Computed values

| Compound | Symmetry | Case | Method | Volume [Å³/atom] | expt. |
|---|---|---|---|---|---|
| LaAg$_{2}$Al$_{2}$ intermetallic | I4/mmm | - | PBEsol | 20.9 | - |
| Li$_{3}$NbS$_{3}$Te | R3m | -2% (0001) biaxial strain | TM | 27.0 | - |
| Hf$_{2}$ZrRh intermetallic | P4/mmm | +1.6% [110] uniaxial strain | r²SCAN+SOC | 19.8 | - |
| Ca2SSe | R-3m | +0.75% biaxial strain in the (0001) plane | PET-OMAD-S (machine-learned potential) | 24.0 | - |
| AgPS | Pnma | external pressure of 1.5 GPa | HSE06 | 20.5 | - |
| ZnGeTeO$_{6}$ | P312 | - | PBEsol | 10.8 | - |
| InGa2Te2Se | Cm | +1.5% biaxial strain in the (001) plane | r²SCAN+rVV10 | 31.2 | - |
| IrPb intermetallic | P6$_{3}$/mmc | - | PBEsol | 20.7 | volume = 19.21 Å³/atom (diffraction) |
| Zr$_{4}$CuRh intermetallic | P4/mmm | - | PBEsol | 18.8 | - |
| CaNi$_{2}$P$_{2}$ (calcium nickel phosphide) | I4/mmm | - | PBEsol | 13.8 | - |
| In$_{2}$Al$_{2}$NSb$_{3}$ | P3m1 | - | LDA | 26.4 | - |
| Nb2ZnGa5 | Cmmm | - | MS1 | 15.5 | - |
| ordered In$_{0.8}$Al$_{0.2}$N | R3m | - | r2SCAN | 14.5 | - |
| LaPd$_{2}$Sb (lanthanum palladium antimonide) | R-3m | - | PBEsol | 21.7 | - |
| CsKMg$_{2}$SbAs | Imm2 | - | ωB97X | 32.8 | - |
| SrZn$_{2}$TeO$_{6}$ | R-3 | - | HSE06 | 13.8 | - |
| Cs2CdS2 | Ibam | +1.6% biaxial strain in the (010) plane | LDA | 33.3 | - |
| TaRh$_{2}$B$_{4}$ (tantalum rhodium boride) | Immm | - | r²SCAN+D3(BJ)+SOC | 9.3 | - |
| YPt3P | I4mm | - | BEEF-vdW | 17.8 | - |
| Pb$_{2}$CuO$_{4}$ (lead copper oxide) | I4/mmm | - | MACE-MPA-0 (machine-learned potential) | 14.0 | - |
| Sn4MgS5 | R-3m | - | N12 | 22.7 | - |
| AgZn$_{2}$Al intermetallic | I-4m2 | - | HSE06 | 16.0 | - |
| ZrReSeTe$_{3}$ | P3m1 | - | rVV10 | 27.7 | - |
| LiTlS (lithium thallium sulfide) | P4/nmm | - | LDA | 19.9 | - |
| NaSrInF$_{6}$ (sodium strontium indium fluoride) | P312 | external pressure of 10 GPa | LDA | 13.0 | - |
| Sc$_{4}$RuCo intermetallic | I422 | - | HSE03 | 19.2 | - |
| HfTaGe (hafnium tantalum germanide) | P4/nmm | - | HISS | 18.1 | - |
| TaSi (tantalum silicide) | Pnma | -1% [001] uniaxial strain | SevenNet-0 (machine-learned potential) | 15.3 | - |
| ordered Si$_{0.5}$Ge$_{0.5}$ | P2$_{1}$ | - | r2SCAN | 19.5 | - |
| Ba$_{3}$Y intermetallic | Fm-3m | - | rMS-RPBEl | 54.2 | - |
| Zn$_{4}$SeS$_{2}$Te | Cm | - | r²SCAN+D3(BJ)-ATM | 22.2 | - |
| TiVN (titanium vanadium nitride) | P4/nmm | - | HISS | 10.7 | - |